DFT results

Within r2SCAN+U+rVV10, Cu6PbO8 (Fm-3m) is found to have a K0 of 144 GPa.

Ta3TiS6 (P6322) was studied in r2SCAN+rVV10 (remark: the magnetic order is undecided), where its largest atomic magnetic moment equals 0.79 μ_B, its saturation magnetic polarisation Js equals 0.07 T, its spin polarization ratio at the Fermi energy (absolute value) equals 82 % and its energy of the lowest non-ferromagnetic order relative to the ferromagnetic state equals 0.0 meV per magnetic atom.

Experiment gives SnPd3 (Pm-3m) a volume of 15.61 Å³/atom (diffraction). Within r²SCAN, Cu3Au-type SnPd3 is found to have a mean atomic volume of 16.0 Å³/atom.

Within r²SCAN, SrInO4N (P-1) is found to have a heat of formation of -1.66 eV/atom.

Within r2SCAN+U, Ga3Ni2LiO7 (C2/m) is found to have a magnetization M of 0.00 μB per atom.

Pr4Mn8GeSi3C4 (P4mm) was studied in r²SCAN, where its shear modulus μ equals 68 GPa and its elastic modulus equals 164 GPa.

Within r2SCAN+rVV10, ReUO6 (R-3) is found to have a mean atomic volume of 14.0 Å³/atom.

Nb7B2 (I4/mmm) was studied in r²SCAN, where its mean atomic volume equals 15.5 Å³/atom.

lead zirconate titanate 50/50 (I4mm) was studied in r²SCAN, where its mean atomic volume equals 13.6 Å³/atom.

PbCsBSe3 (P213) was studied in r2SCAN+rVV10, where its density equals 5.21 g/cm3, its E_compound − E_competing phases equals 23 meV/atom and its cohesive energy equals 3.78 eV/atom.

C13H7N3Se (P21) was studied in r2SCAN+D4, where its heat of formation equals 0.14 eV/atom.

The (112) surface of NbMn2 (I4/mmm) was studied in r2SCAN+rVV10, where its WF equals 3.78 eV.